Task: estimate the vdW-DF-C09 result for a neutral V_{B} center (site 3 of 3) in AlB3N4 (space group Pm) (32-atom cell) (remark: doubtful: the moment doesn't fit the electron count, so bands are partly filled on this k-mesh).
Answer: net spin moment of the cell 1.345 μB and largest spin moment on one atom 0.485 μB

Q: What does GGA-PBEsol give for a thin (11-20)-oriented layer of Ca2N (calcium subnitride) (about 9 Å thick, with Mg for the outermost Ca)?
A: The density of states within about 0.2 eV of the Fermi level is 0.385 states/eV per atom.

Q: What does r²SCAN give for Ba2HfO6Zr (space group P4/mmm)?
A: The volume is 14.7 Å³ per atom.

Task: estimate the GGA-PBE result for a (110) slab of C2TaV (space group P4/mmm) (8.7 Å film).
Answer: density of states within about 0.2 eV of the Fermi level 0.572 states/eV per atom

Task: estimate the HSE06@PBE result for an isolated sheet of ordered W0.5Mo0.5S2 (space group Pm) (4 layers) (remark: doubtful).
Answer: ionization energy 5.40 eV

Task: estimate the LDA result for a neutral C_{i} center in MnS (manganous sulfide) (space group R-3m) (28-atom cell).
Answer: net spin moment of the cell 2 μB and largest spin moment on one atom 4.436 μB

Q: What does GGA-PBE give for Al2Rh (space group P4/mmm)?
A: The density of states within about 0.4 eV of the Fermi level is 0.389 states/eV per atom.

Task: estimate the GGA-PBEsol result for CoFeNi (space group I4mm).
Answer: bulk modulus 210 GPa
As measured, CoFeNi (alloy, Fm-3m) has a bulk modulus of 177 GPa (from single-crystal sound velocities).